formula & symmetry & case & method & remark & volume [Å³/atom] & lab value \\
\hline
diamond-cubic Ge & Fd-3m & - & SCAN & - & 23 & volume = 22.63 Å³/atom (diffraction) \\
silicon(IV) oxide & Pna2$_{1}$ & - & BKS (force field) & doubtful & 15 & SiO2 (P3221): volume = 12.58 Å³/atom (298 K, diffraction) \\
SnGe & P6$_{3}$/mmc & - & rev-vdW-DF2 & doubtful: it relaxed to a cell whose proportions differ from the given one's by over 8% & 26 & - \\
molybdenum hemicarbide & Pbcn & +1% biaxial strain in the (001) plane & MACE-MPA-0 (machine-learned potential) & - & 13 & - \\
HgZnS$_{2}$ & P3m1 & P3m1 order with 12% unlike pairs & PET-OMat-S (machine-learned potential) & - & 23 & - \\
silver fluoroborate & Cmcm & - & PET-MAD-S 1.6 (machine-learned potential) & - & 13 & AgBF4 (Pnma): volume = 12.09 Å³/atom (diffraction) \\
SnSiO$_{4}$ & C222$_{1}$ & - & MACE-MPA-0 (machine-learned potential) & - & 18 & - \\
Ge$_{7}$C & P-43m & - & DFT (r2SCAN) & - & 20 & - \\
AlB2-type ZrB2 & P6/mmm & - & DFT (r2SCAN) & - & 10 & volume = 10.18 Å³/atom (diffraction) \\
Er$_{2}$Ta$_{3}$Mn$_{5}$B$_{5}$ & Pmmn & - & DFT-PBE & - & 12 & - \\
MoAg & Cmmm & -1.6% biaxial strain in the (100) plane & DFT (r2SCAN) & - & 16 & - \\
dicobalt silicide & P6$_{3}$/mmc & at 8 GPa & GFN1-xTB (tight binding) & - & 11 & Co2Si (Pnma) at ambient pressure: volume = 10.89 Å³/atom (diffraction) \\